Simulation summary

PET-OMat-S (machine-learned potential) gives YGaN2 (P4/mmm) a c44 of 104.2 GPa. r2SCAN meta-GGA gives a sheet of In2GaSb3S9 (remark: doubtful) an ionization potential (IP) of 5.80 eV. DFT (PBEsol) predicts that Cu3Ru (P-6m2) (at the lattice parameters of NiCu3) has an average DOS within approximately ±0.2 eV of the Fermi level of 0.707 states/eV per atom and an average band velocity magnitude at E_F of 4.818 10⁵ m/s. DFT (PBE) predicts that orthorhombic magnesium silicon nitride (Pna21) (+1.6% (001) biaxial strain) has a direction-averaged hole mass m_h (harmonic mean) of 1.408 m0, an elastic strain energy of 6.433 meV atom⁻¹ and a mean biaxial stress (tension positive) of 5.886 GPa. DFT (PBE) gives WMoO6 (Cmm2) (started as Cmm2 (form 1)) a formation energy from the elements of -2.07 eV atom⁻¹. PET-OMat-S (machine-learned potential) predicts that AlAs2In2Sb (I-4m2) (-3% (001) biaxial strain) has an elastic strain energy of 11.79 meV atom⁻¹ and a mean biaxial stress (tension positive) of -2.182 GPa. PBE+D3(BJ) gives AlB6Sb7 (Fmm2) a volume per atom of 22.1 A^3/atom. DFT (PBEsol) predicts that cadmium telluride (P6422) (remark: doubtful: the gap is so narrow that the bands may be crossed or inverted) has a calculated E_g of 0.09 eV. Measurements on CdTe (zinc blende, F-43m) find a band gap of 1.5 eV. MACE-MPA-0 (machine-learned potential) predicts that CSiTaV (R3m) has a formation energy from the elements of -0.43 eV atom⁻¹. DFT (PBE) gives a sheet of CuSe a formation energy from the elements of -0.05 eV atom⁻¹. DFT (PBE) gives tetragonal sodium niobate (P4/mbm) (+1% (110) biaxial strain) a unit-cell parameter a of 5.560 angstrom, a unit-cell edge length c of 4.022 angstrom, a crystal density of 4.377 g/cm³, a mean nearest-neighbour (NN) spacing of 2.114 angstrom, a minimum first-shell coordination distance d_min of Na of 2.577 angstrom and a longest center-to-vertex distance in the Na coordination polyhedron of 3.078 angstrom. In experiments on unstrained NaNbO3 (lueshite, Pbcm), the density is 4.44 g/cm³. In experiments on unstrained NaNbO3 (phase II, tetragonal, P4/mbm), a = 5.564, c = 3.943 Å (873 K). DFT-LDA gives cesium calcium hydride (Pm-3m) (biaxially strained by +2% in the (111) plane, cell otherwise fixed) an electron effective mass of 0.43 m0. DFT (PBE) gives Fe5Ni (R-3m) (+0.8% (11-20) biaxial strain) a volume per atom of 13.8 A^3/atom. r2SCAN meta-GGA predicts that Sn3SiGe4 (P3m1) (-1.5% biaxial strain in the (11-20) plane) has a calculated E_g of 0.00 eV. PET-MAD-S 1.6 (machine-learned potential) gives Ge2SSe (R-3m) a c44 of 54.95 GPa, a Poisson's ratio from the Hill-averaged bulk and shear moduli of 0.242, a longitudinal sound speed in the polycrystalline material of 4.573 km/s, a transverse elastic wave velocity in the polycrystal of 2.668 km/s and a Θ_D (elastic) of 318.6 K. r2SCAN meta-GGA predicts that B2 HfCo (Pm-3m) (remark: not the ground state; doubtful) has a highest spin magnetic moment among all atomic sites of 1.418 μB. DFT (PBE) gives barium titanate (C2221) (biaxially strained by +2.4% in the (001) plane, cell otherwise fixed) an electron effective mass of 0.78 m0. In experiments on unstrained BaTiO3 (phase not stated), the electron mass is 10 m_e (smallest effective mass, slightly oxygen-deficient). DFT (PBE) predicts that B2FeNi (Amm2) (-2.4% (001) biaxial strain) has an average DOS within approximately ±0.2 eV of the Fermi level of 0.398 states/eV per atom, an average band velocity magnitude at E_F of 3.402 10⁵ m/s, a spin polarization ratio near the Fermi energy of 5.00 %, a highest spin magnetic moment among all atomic sites of 1.143 μB, an elastic strain energy of 14.18 meV atom⁻¹ and a mean biaxial stress (tension positive) of -12.00 GPa. DFT-LDA gives MgO2 (Pa-3) (-0.5% biaxial strain in the (110) plane) (remark: without LO-TO splitting) a highest Γ-point phonon frequency of 932 1/cm. GLLB-SC gives a two-dimensional crystal of germanium monosulfide a direction-averaged hole mass m_h (harmonic mean) of 0.728 m0. PBE0@PBE predicts that SiO2 (P6422) has a calculated E_g of 8.29 eV. In the lab, SiO2 (phase not stated) shows a band gap of 9.0 eV (indirect). DFT (PBE) gives CFeMn2Zn (P4/mmm) (uniaxial strain ε = +0.8% along [001]) a unit-cell parameter a of 3.870 angstrom, a unit-cell edge length c of 3.785 angstrom, a crystal density of 7.122 g/cm³, a mean nearest-neighbour (NN) spacing of 2.072 angstrom, a minimum first-shell coordination distance d_min of C of 1.892 angstrom and a longest center-to-vertex distance in the C coordination polyhedron of 1.935 angstrom. DFT (PBEsol) gives scandium aluminate (R32) (-1.5% (11-20) biaxial strain) a volume per atom of 9.9 A^3/atom. In the lab, unstrained ScAlO3 (Pnma) shows a volume of 9.30 Å³/atom (293 K, diffraction). DFT (PBE) predicts that GeO8SiSn2 (I-4) has a crystal density of 6.159 g/cm³, a mean nearest-neighbour (NN) spacing of 1.798 angstrom, a unit-cell parameter a of 4.791 angstrom, a unit-cell edge length c of 10.95 angstrom and an average of the 8 shortest interatomic distances from the Sn site of 2.234 angstrom. PET-MAD-S 1.6 (machine-learned potential) predicts that PbGe (F-43m) has a formation energy from the elements of 0.23 eV atom⁻¹. DFT (PBEsol) predicts that O6Ti2Zr (C2) has a unit-cell parameter a of 10.34 angstrom, a cell parameter along the b axis of 5.724 angstrom, a unit-cell edge length c of 6.403 angstrom, a crystal density of 2.481 g/cm³, a mean nearest-neighbour (NN) spacing of 1.824 angstrom and a conventional-cell β of 91.00 °. As measured, O6Ti2Zr (srilankite, Pbcn) has a density of 4.77 g/cm³. PET-OMAD-S (machine-learned potential) predicts that Br2Li4Se2Sr (P4/mmm) (uniaxial strain ε = -0.75% along [110]) has an elastic strain energy of 0.178 meV atom⁻¹ and a stress along the uniaxial loading direction (positive for tension) of -0.302 GPa. DFT-LDA gives cubic perovskite lead titanate (under an applied pressure of 2.5 GPa) a volume per atom of 11.6 A^3/atom. Experiment gives PbTiO3 (P4mm) at ambient pressure a volume of 12.67 Å³/atom (158 K, diffraction). HSE06@PBE gives GeN4Si2 (Pm) a calculated smallest valence-to-conduction band gap at the same k-point of 5.298 eV. DFT (PBEsol) predicts that GePb4Sn3 (P2) has a calculated E_g of 0.00 eV. B3LYP predicts that chalcopyrite cadmium silicon arsenide (+3% (001) biaxial strain) has a calculated E_g of 1.14 eV. Experiment gives unstrained CdSiAs2 (chalcopyrite, I-42d) a band gap of 1.55 eV (298 K, direct). DFT (PBE) predicts that LiNaO4Ta2 (P-3m1) (biaxially strained by +1.6% in the (0001) plane, cell otherwise fixed) has a mean nearest-neighbour (NN) spacing of 2.195 angstrom, a minimum first-shell coordination distance d_min of Ta of 2.172 angstrom and a longest center-to-vertex distance in the Ta coordination polyhedron of 2.176 angstrom.